HSE06 predicts that hexagonal YNiSi (space group P-6m2, No. 187) (remark: doubtful: it includes the strain energy of another functional's geometry) has a formation energy of -0.82 eV atom⁻¹.

r²SCAN gives Cs2PdF6 (space group P-3m1) a low-frequency dielectric constant of 5.9.

PBEsol predicts that monoclinic Ag6AsPS8 (space group Pm, No. 6) (-2.4% uniaxial strain along [100]) has a lowest optical phonon frequency at Γ (imaginary shown as negative) of 22.18 1/cm.

LDA gives tetragonal CaZn3Ga (space group I4mm, No. 107) (remark: doubtful: it includes the strain energy of another functional's geometry) a formation energy of -0.31 eV atom⁻¹.

HSE06 gives trigonal KLiBe2As2 (space group P-3m1, No. 164) (on the lattice of KLiBe2P2) a computed E_g (direct) of 2.170 eV.

PBEsol predicts that rhombohedral Ti3NbRu (space group R3m, No. 160) has a computed bandgap energy of 0.00 eV.

HSE06 gives rhombohedral NaBiS2 (space group R-3m, No. 166) a computed bandgap energy of 2.12 eV. In the lab, NaBiS2 (alloy, Fm-3m) shows a band gap of 1.4 eV (nanostructure, optical absorption).

r²SCAN gives triclinic CdB2ZrS3O3 (space group P1, No. 1) a formation energy of -1.79 eV atom⁻¹.

HISS predicts that rhombohedral YFe2Zn (space group R3m, No. 160) (remark: doubtful: it relaxed to a cell whose proportions differ from the given one's by over 8%) has a mean density of states in a window of roughly ±0.2 eV centred on E_F of 0.342 states/eV per atom, a near-E_F spin polarization of 29.76 % and a largest local spin magnetic moment μ_spin of 3.036 μ_B.

r²SCAN predicts that Al2B4N3P3 (space group C222) has a formation energy of -0.46 eV atom⁻¹.

HSE06 gives orthorhombic CsAg2I3 (space group Immm, No. 71) a cell volume per atom of 39.7 Å^3/atom. In the lab, CsAg2I3 (Pnma) shows a volume of 39.52 Å³/atom (diffraction).

r²SCAN gives monoclinic Cd6Se4TeS (space group Cm, No. 8) an electron band mass of 0.10 m_0.

HSE06+BSE gives tetragonal Ca2LaNbO6 (space group I4/m, No. 87) (remark: doubtful) a ground-state direct-exciton binding energy of 0.741 eV and a refractive index at 589 nm including excitonic effects of 2.219.

PBEsol gives ZrHfN2 (space group R-3m) (on the lattice of YHfN2) (remark: doubtful: two programs disagree under PBEsol) a bare c-axis plasma frequency ω_p,c of 6.736 eV.

SevenNet-l3i5 (machine-learned potential) gives orthorhombic Ti2Ag5Au (space group Cmmm, No. 65) (remark: doubtful: the cell and its end members may not have kept one structure) an alloy formation enthalpy from the I4/mmm parent compounds TiAu3 and TiAg3 of -0.611 meV per atom.

r²SCAN gives tetragonal HfO2 (space group P4_2/nmc, No. 137) (at 2.5 GPa) a relative volume change of -1.198 %.

r²SCAN predicts that Cd2P2O7 (space group C2/m) has a cell volume per atom of 12.5 Å^3/atom. Measurements on Cd2P2O7 (P-1) find a volume of 12.12 Å³/atom (292 K, diffraction).

PBEsol predicts that L12 PtPd3 has a mean density of states in a window of roughly ±0.2 eV centred on E_F of 1.871 states/eV per atom.

r²SCAN gives Al3BNP3 (space group Cm) (at 2 GPa) a lowest optical phonon frequency at Γ (imaginary shown as negative) of 117.2 1/cm.

r²SCAN predicts that tetragonal Al7As5Sb2 (space group I-4m2, No. 119) has a lattice parameter along the a axis of 4.119 angstrom, a lattice constant c of 40.69 angstrom, a density of 3.883 g/cm^3 and an average nearest-neighbor distance ⟨d_NN⟩ of 2.502 angstrom.

LDA+SOC gives tetragonal PrRuSi (space group P4/nmm, No. 129) (on the lattice of PrCoSi) (remark: 4f moments left out) a mean density of states in a window of roughly ±0.2 eV centred on E_F of 0.756 states/eV per atom and a largest local spin magnetic moment μ_spin of 0.000 μ_B. When unstrained PrRuSi (P4/nmm) is measured, the ordered moment is 2.67 μB (for Pr, neutron diffraction).

PBEsol predicts that Mg2AgZnHg2 (space group C2/m) (remark: doubtful: the cell and its end members may not have kept one structure) has an alloy formation enthalpy from the R-3m parent compounds Mg2AgZn3 and Mg2AgHg3 of -12.40 meV per atom.

PBEsol+DMFT gives tetragonal VTl2F4 (space group I4/mmm, No. 139) (+0.8% biaxial strain in the (001) plane) a largest paramagnetic-state d-shell local moment at long times of 2.957 μ_B and a highest instantaneous on-site magnetic moment of the d electrons of 2.998 μ_B.

PET-OMat-S (machine-learned potential) gives orthorhombic Ga3AlPSb3 (space group Amm2, No. 38) (on the lattice of Ga3AlPAs3) a lowest optical phonon frequency at Γ (imaginary shown as negative) of -42.18 1/cm.